First-principles data

formula, symmetry, system, functional, remark, result, experimental value
Hf₆O, P3̄1m, -, r²SCAN, -, atomic volume 19.3 Å^3/atom, -
CuSbSe, Pmn2₁, -, LDA, -, formation energy from the elements -0.09 eV atom⁻¹, -
ordered Rb₂Sr₂As₀.₅P₀.₅Bi, I4mm, -, optB88-vdW, -, CBM effective mass 0.18 m₀, -
AsMoPTa, Imm2, -, HSE, -, theoretical E_g 0.00 eV, -
Cl₆Pb₂RbTl, R3, -, PET-MAD-S 1.6 (machine-learned potential), -, frequency of the lowest Γ-point optical mode (negative values denote imaginary frequencies) 37.83 1/cm, -
NiO₈Re₂, P3̄m1, +2% biaxial strain in the (0001) plane, r2SCAN+rVV10, -, net magnetization 0.18 μB per atom, -
CuLa₂Zn, Pmm2, -, PET-OMat-S (machine-learned potential), -, formation energy from the elements -0.22 eV atom⁻¹, -
Bi₂CsF₇, Cmmm, "+1.5% uniaxial strain along [001], other dimensions held", r²SCAN, -, frequency of the lowest Γ-point optical mode (negative values denote imaginary frequencies) -101.6 1/cm, -
MoN₃Ta₂, R32, +2% uniaxial strain along [0001], PET-MAD-S 1.6 (machine-learned potential), without LO-TO splitting, highest-frequency Γ mode without LO–TO splitting 517 1/cm, -
PbS₃SnZn, P3m1, -, GGA-PBEsol, -, atomic volume 21.8 Å^3/atom, -
SiGe, C2/m, at 2 GPa, r²SCAN, -, theoretical E_g 0.71 eV, "Si0.5Ge0.5 (alloy, amorphous): optical gap 1.45 eV (film, hydrogenated a-Si,Ge:H, about 50 at.% Ge, glow discharge, Tauc plot)"
Ag₂CuW, P4/mmm, -, GGA-PBEsol, -, bulk modulus K 177 GPa, -
cubic BAs, F-43m, at 3 GPa, r2SCAN+D4, -, atomic volume 13.3 Å^3/atom, BAs (F-43m) at ambient pressure: volume 13.63 Å³/atom (diffraction)
Na2GeN2, I4/mmm, "+1.5% biaxial strain in the (100) plane, other dimensions held", CHGNet 0.3.0 (machine-learned potential), without LO-TO splitting, highest-frequency Γ mode without LO–TO splitting 822 1/cm, -
Al₂O₄Sr, Pnma, -, r²SCAN, without LO-TO splitting, highest-frequency Γ mode without LO–TO splitting 775 1/cm, -
Au₂SrZn₂, I4/mmm, -, WC, -, formation energy from the elements -0.51 eV atom⁻¹, -
Cu₂PbSe₄Zn, I4̄, at 2 GPa, r²SCAN, -, lattice constant a 5.699 Å; length of lattice vector c 11.42 Å; mass density 6.407 g/cm3; average nearest-neighbor distance 2.427 Å; minimum distance from Se to its nearest neighbors 2.376 Å; maximum first-shell bond length around selenium 2.699 Å, -
ScZrRhCu, F-43m, +2.25% biaxial strain in the (001) plane, r²SCAN, -, theoretical E_g 0.00 eV, -
NbNi6Cd, P4/mmm, -, N12, -, formation energy from the elements -0.17 eV atom⁻¹, -
CuHfTiZn, P4mm, -, PET-OMat-S (machine-learned potential), -, frequency of the lowest Γ-point optical mode (negative values denote imaginary frequencies) 124.9 1/cm, -
NbPtGe, P63mc, -, PET-OMAD-S (machine-learned potential), -, arithmetic mean of the Voigt and Reuss shear moduli 58.48 GPa; Young's modulus (Voigt–Reuss–Hill average) 159.0 GPa; c11 299.1 GPa; c12 207.2 GPa; c13 133.8 GPa; c33 214.7 GPa, -
KLi2SbSe2S2, Fmm2, -, GGA-PBEsol, -, average electronic part of the relative permittivity 5.244; static refractive index n(0) averaged over directions 2.290, -
Al₅RhTi₂, Cmmm, -, PET-MAD-S 1.6 (machine-learned potential), -, frequency of the lowest Γ-point optical mode (negative values denote imaginary frequencies) 87.77 1/cm, -
F₂Rb, I4/mmm, -, r²SCAN, -, electronic DOS in a window of about ±0.2 eV centered on the Fermi energy 1.411 states/eV per atom; average electron speed at the Fermi level 1.173 10⁵ m/s, -
PdTe2, P-3m1, -, PET-OMat-S (machine-learned potential), -, frequency of the lowest Γ-point optical mode (negative values denote imaginary frequencies) 73.50 1/cm, -
Hf₃InTi₂, Cmmm, at 1.5 GPa, r²SCAN, without LO-TO splitting, highest-frequency Γ mode without LO–TO splitting 234 1/cm, -
ordered Mg₀.₅Cd₀.₅PtO₃, R3, -, MACE-MPA-0+D3(BJ) (machine-learned potential), -, arithmetic mean of the Voigt and Reuss shear moduli 56.79 GPa; Young's modulus (Voigt–Reuss–Hill average) 153.9 GPa; c11 272.8 GPa; c12 161.2 GPa; c13 140.6 GPa; c33 196.4 GPa, -
Y4Ge2Br3Cl, Cm, -, rVV10, -, bulk modulus K 30 GPa, -
H₄TeY₂, R3̄m, -, optB86b-vdW+SOC, -, theoretical E_g 1.08 eV, -
ordered Ge₀.₈Si₀.₂, R3m, -, optB88-vdW, -, atomic volume 23.6 Å^3/atom, -
ordered Mg₀.₂Zn₀.₈Se, R3m, -, GGA-PBEsol, -, theoretical minimum vertical band gap 1.336 eV, -
arsenopyrite-type AsFeSe, -, -, PET-MAD-S 1.6 (machine-learned potential), -, frequency of the lowest Γ-point optical mode (negative values denote imaginary frequencies) 117.2 1/cm, -